Simulation summary

In₃NSb₂ [I4̄m2] | TM | computed VBM–CBM gap 0.00 eV
stannite Cu₂ZnSiTe₄, at 6 GPa | PET-OMat-S (machine-learned potential) (remark: without LO-TO splitting) | highest-frequency Γ mode without LO–TO splitting 380 cm-1
B3Al2P2Sb3 [R3m] | r2SCAN | lowest optical-branch frequency at the BZ center (negative for an imaginary mode) 63.68 cm-1
KCu₃Se₂ [P3̄m1] | PET-OMAD-S (machine-learned potential) | V/N 24.8 A^3/atom
NbIrPb [F4̄3m] | r2SCAN (remark: without LO-TO splitting) | highest-frequency Γ mode without LO–TO splitting 180 cm-1
YCuSn [P4/nmm] | HSE06 | second-order elastic constant C33 130.9 GPa | second-order elastic constant C44 36.98 GPa | Poisson's ratio ν_H in the Hill approximation 0.268 | polycrystalline P-wave velocity 4.457 km/s | S-wave velocity of the polycrystalline material 2.508 km/s | Debye temperature (elastic) 295.8 K
Zr₂Co₂Sn [Cmmm] | r2SCAN | V/N 17.4 A^3/atom
zinc-blende cadmium telluride | optB88-vdW | V/N 35.4 A^3/atom; vs experiment: volume 34.01 Å³/atom (diffraction)
Ca₂HfZrSbP₃ [Pm], +1% biaxial strain in (001), no Poisson relaxation | HSE03+SOC | computed VBM–CBM gap 0.00 eV
BeHg₃TeS₃ [R3m] | PBEsol | hole conductivity effective mass (directional harmonic mean) 0.851 m_e | arithmetic mean of the Voigt and Reuss shear moduli 20.14 GPa | Hill-averaged Young's modulus 54.03 GPa | highest zone-center phonon frequency of the computed cell 505.1 cm-1 | E_mix (ref. BeHg₃Te₄ and BeHg₃S₄, both P4̄3m) 21.07 meV atom⁻¹ | Poisson's ratio ν_H in the Hill approximation 0.341
AlB₅Sb₅As [Pm] | PET-OMat-S (machine-learned potential) | V/N 19.3 A^3/atom
HgSnSeTe [P3m1] | HSE06 | DOS within ~0.4 eV of E_F 0.162 states/eV per atom
MgHgSn₂As₃P [P1], ε_biax = +2.25% in the (001) plane | LDA | V/N 26.7 A^3/atom
Mg₄CuTl [I422] | r2SCAN | DOS within ~0.2 eV of E_F 0.355 states/eV per atom
In₂AlP₂As [I4̄m2] | MS2 | computed lowest direct bandgap 1.312 eV
TiTaPtAl₅ [Pmm2] | r2SCAN | electron-phonon coupling strength λ 0.312 | electronic mean free path at T = 300 K 6.823 nm
ZrNbGa2Sb2 [P4mm] | HSE06 | B_0 109 GPa
ZnScGaSe3Te [P1], on the lattice of ZnAlGaSe3Te | HSE06 | computed VBM–CBM gap 2.23 eV
SnZrCl₆ [R3̄] | evGW0@r²SCAN | computed VBM–CBM gap 4.23 eV
BaAg₂GeSSe₃ [P1] | PET-OMat-S (machine-learned potential) | formation energy per atom -0.74 eV/atom
Mn₄ZnAl [Cmmm] | r²SCAN+rVV10 | V/N 11.3 A^3/atom
Li₃SbSe₂S₂ [Fmm2] | HSE06 | average distance between Se and its 4 nearest neighbours 2.538 Å
CoIrGe₂ [Pmc2₁] | SevenNet-l3i5 (machine-learned potential) | V/N 14.5 A^3/atom
In₃P₂As [Pmm2] | LDA (remark: doubtful: the gap is so narrow that the bands may be crossed or inverted) | computed VBM–CBM gap 0.13 eV